r2SCAN+SOC gives hexagonal Ag1 Al1 Ti6 (P-6m2) (remark: doubtful: the average over energy may be far from the value at the Fermi level itself, and can even change the other way) a density of states within about 0.2 eV of the Fermi level of 1.396 states/eV per atom.
r2SCAN meta-GGA gives tetragonal Au1 In2 (P4/mmm) a density of states within about 0.2 eV of the Fermi level of 0.329 states/eV per atom, a Drude plasma energy (mean over directions) of 6.905 eV, a Drude plasma energy (in the basal plane) of 7.149 eV, a Drude plasma energy (along c) of 6.390 eV, a resistivity times mean free path, ρλ (mean over directions) of 12.38 10⁻¹⁶ Ω m² and a resistivity times mean free path, ρλ (in the basal plane) of 11.84 10⁻¹⁶ Ω m².
PET-OMAD-S (machine-learned potential) gives trigonal C1 Ga1 N1 Si1 (P3m1) a bulk modulus of 199 GPa.
Experiment gives unstrained Pt1 Te2 (P-3m1) a volume of 24.43 Å³/atom (diffraction). r2SCAN meta-GGA predicts that trigonal Pt1 Te2 (P-3m1) (-0.5% [11-20] uniaxial strain) has a volume of 26.1 Å³/atom.
HSE06 hybrid DFT gives tetragonal Ga1 Hf1 Ti1 Zn1 (I-4m2) (remark: without LO-TO splitting) a top optical phonon of 243 cm-1.
DFT (PBEsol) predicts that monoclinic La2 Mo1 N6 W1 (Pm) (remark: doubtful: the cell and its end members may not have kept one structure) has an energy of mixing from LaWN3 and LaMoN3 in the Pmc21 structure of 1.972 meV/atom.
MACE-MPA-0+D3(BJ) (machine-learned potential) gives trigonal S2 Se4 Zr3 (P3m1) an energy of formation of -1.45 eV/atom.
HSE06+D3(BJ) gives trigonal Pt1 S3 Te1 Zr1 (P3m1) (under biaxial strain of +0.5% in the (0001) plane) a calculated smallest direct gap of 0.835 eV, an energy relative to the unstrained cell of 0.537 meV/atom and a mean in-plane stress, positive in tension of 0.835 GPa.